DFT results

When BaNb2V2O11 (#166) is calculated with r2SCAN, the density is 3.96 g/cm^3, the E_hull (compound itself excluded from the hull) is -17 meV atom⁻¹ and the cohesive energy of the solid is 6.35 eV per atom. When Li3Ni2Cr3O8 (#22) is calculated with r²SCAN+U, the calculated bandgap energy is 3.30 eV. When Ce3Ni2Ge2N3 (#139) is calculated with r2SCAN, the heat of formation is -1.11 eV per atom. When CsAuSe (#63) is calculated with PBE, the average volume per atom is 39.5 Å³ per atom. Experiment gives CsAuSe (Cmcm) a volume of 35.34 Å³/atom (diffraction). When Ba2CuZrO5 (#123) is calculated with PBEsol, the heat of formation is -2.59 eV per atom. We ran r2SCAN on LiPt2B2 (#139) and found that its heat of formation is -0.40 eV per atom. We ran r²SCAN+rVV10 on KV2OF5 (#74) and found that its maximum local magnetic moment is 1.84 μ_B, its magnetic polarization J is 0.35 T, its Fermi-level spin polarization magnitude is 100 % and its lowest energy among non-FM spin configurations, referenced to FM is 6 meV per magnetic atom. When LiCrTcO4 (#44) is calculated with r²SCAN+U, the magnetic moment is 0.00 Bohr magnetons per atom.